First-principles data

Na4Zn3S5 (space group Pnma), (001) surface by DFT (r2SCAN) -> ionization potential (IP) 4.08 eV
NbF4 (space group I4/mmm) by r²SCAN+rVV10 -> ρ_calc 4.29 g/cc, formation energy ΔEcp relative to the most competing phases 21 meV/atom, E_coh 5.31 eV atom⁻¹ [lab value: density 4.13 g/cm³ (powder, calculated from measured cell, X-ray diffraction)]
ZrTi5O12 (space group Cm) by DFT (r2SCAN) -> ΔEf -3.37 eV atom⁻¹
Sn9Bi6OSe2 (space group Cm), (010) surface by DFT (r2SCAN) (remark: perhaps lowered by a distortion) -> surface energy per unit area 0.31 J/m2
ZnBe2SeS2 (space group Cmc2_1), P incorporated on the S sublattice (P_{S}) by the study of a defect (r²SCAN+rVV10, against HSE06's band edges, with one trapped carrier's self-interaction removed) -> mid-gap defect formation energy in the most favourable chemical-potential limit 0.24 eV
SbSe2 (space group C2/m) by r²SCAN+rVV10 -> V/N 27.5 Å³ per atom
KCuU2V2O12 (space group Pc) by DFT (r2SCAN) -> ΔEf -2.70 eV atom⁻¹
Pd4Zn3Si (space group P4/mmm) by DFT (PBEsol) -> ΔEf -0.56 eV atom⁻¹
KZr2O2N (space group P63mc), (10-10) surface by DFT (r2SCAN) -> surface energy per unit area 1.38 J/m2
Mg3AsN (space group P6_3/mmc) by DFT (r2SCAN) -> V/N 15.4 Å³ per atom
Ba12Mg2ZrAs8Te4 (space group P2) by r²SCAN+rVV10 -> V/N 36.2 Å³ per atom
Rh2(SO4)3 (space group R-3) by DFT (r2SCAN) -> V/N 12.4 Å³ per atom
BaLaMgAsO6 (space group F-43m) by DFT (r2SCAN) -> net magnetic moment μ 0.00 μB per atom
Heusler YCu2In (space group Fm-3m) by DFT (r2SCAN) -> V/N 17.9 Å³ per atom [lab value: volume 17.98 Å³/atom (diffraction)]
CuBS2(100) surface (space group P4_12_12) by r²SCAN+rVV10 -> surface energy per unit area 0.30 J/m2
Sm5Pt2Sb(112) surface (space group I4/mcm) by DFT (r2SCAN) -> vacuum work function 2.81 eV
Mg6Ni16P7 (space group Fm-3m) by RPBE -> O adsorption energy (RPBE) -0.91 eV
Pd30Zn4As (space group Amm2) by DFT (r2SCAN) (remark: the magnetic order is undecided) -> net magnetic moment μ 0.06 μB per atom
InBO3 (space group C2/c) by DFT (r2SCAN) -> net magnetic moment μ 0.00 μB per atom
Li8Cu7In16S32 (space group P-4), no spin by DFT (r2SCAN) -> ΔEf -0.88 eV atom⁻¹
HoSc3Se (space group Cmcm) by DFT (r2SCAN) -> V/N 23.4 Å³ per atom
NbSiP (space group P4/nmm) by DFT (r2SCAN) -> net magnetic moment μ 0.00 μB per atom
HgCd4ZnTe2Se4 (space group C2) by r²SCAN+rVV10 -> shear modulus of elasticity 15 GPa, modulus of elasticity in tension 42 GPa
CsLiCu2Si4O12 (space group C2/m) by r²SCAN+U -> shear modulus of elasticity 41 GPa, modulus of elasticity in tension 103 GPa
ErCo3Si2 (space group C2/m) by DFT (r2SCAN) (remark: 4f moments left out) -> maximum atomic magnetic moment μ_max 1.25 μ_B, saturation magnetisation μ_0M_s 0.00 T, modulus of the electron spin polarization P(EF) 0.00 %
Ir2GeSi(100) surface (space group P2_1/c) by DFT (r2SCAN) (remark: on (100), O next to Ge, H to Ir) -> dissociative adsorption barrier of gas-phase H2O (r2SCAN) 0.03 eV, activation barrier Ea for H2O(ads) dissociation calculated with the r2SCAN functional 0.44 eV, DFT-r2SCAN transition-state energy for bond cleavage in H2O 0.03 eV, final-state energy for H2O dissociation onto adjacent sites (r2SCAN) -1.04 eV
ZrNiAs (space group Pnma) by DFT (r2SCAN) -> bulk elastic modulus 171 GPa
BiSI (space group P-3m1) by r²SCAN+rVV10 -> calculated minimum direct band gap 1.79 eV [lab value: BiSI (Pnma): smallest direct gap 1.63 eV (room-temperature photoluminescence peak)]
Li6SrPb2O6 (space group R-3) by DFT (r2SCAN) -> bulk elastic modulus 65 GPa
Ni16TlGe15 (space group Pm) by DFT (r2SCAN) -> ρ_calc 8.54 g/cc, formation energy ΔEcp relative to the most competing phases 34 meV/atom, E_coh 4.43 eV atom⁻¹, D(EF) 0.28 per eV per atom
NbRe5N3 (space group P6_3mc) by DFT (r2SCAN) -> ΔEf -0.34 eV atom⁻¹
Al36IrB11N48 (space group P1) by hybrid DFT (HSE06) -> calculated energy gap including spin-orbit interaction 1.56 eV